The (100) surface of Al2BN3 (Cmc21) (13.4 Å film) was studied in PBE0@PBE, where its computed minimum vertical band gap equals 4.729 eV.

Within PBE0@PBE, CdSSeZn (P3m1) is found to have a computed minimum vertical band gap of 2.764 eV. Experiment gives Cd0.5Zn0.5S0.5Se0.5 (wurtzite, P63mc) a band gap of 2.45 eV (film, 300 K, optical transmission).

A (11$\bar{2}$0)-oriented surface of LiAlS$_{2}$ (lithium aluminum disulfide) (R3m) (11.3 Å film) was studied in PBE+D3, where its computed minimum vertical band gap equals 2.417 eV.

The (010) surface of GeSi2N4 (P21/m) (6.0 Å film) was studied in HSE06@PBE, where its computed minimum vertical band gap equals 2.791 eV.

A (001)-oriented surface of β-gallium oxide (C2/m) (22.3 Å film) was studied in DFT-HSE06, where its computed minimum vertical band gap equals 3.043 eV. When bulk Ga2O3 (β, C2/m) is measured, the smallest direct gap is 4.9 eV (ARPES).

The (110) surface of chalcopyrite Ga2PAs (I-42d) (17.7 Å film) was studied in HSE06@PBE, where its computed minimum vertical band gap equals 1.936 eV. Experimentally, GaP0.5As0.5 (alloy, F-43m) has a smallest direct gap of 2.04 eV (polycrystal, 1e+17 carriers per cm³, 300 K, electroreflectance).

Within DFT-PBEsol, the (0001) surface of Y2O3 (R-3c) (7.5 Å film) is found to have a computed minimum vertical band gap of 3.145 eV. In experiments on bulk Y2O3 (Ia-3), the band gap is 5.6 eV (approximate value).

A (100)-oriented surface of As$_{2}$Ga$_{5}$PSb$_{2}$ (Imm2) (4.2 Å film) was studied in DFT-r2SCAN, where its computed minimum vertical band gap equals 1.735 eV.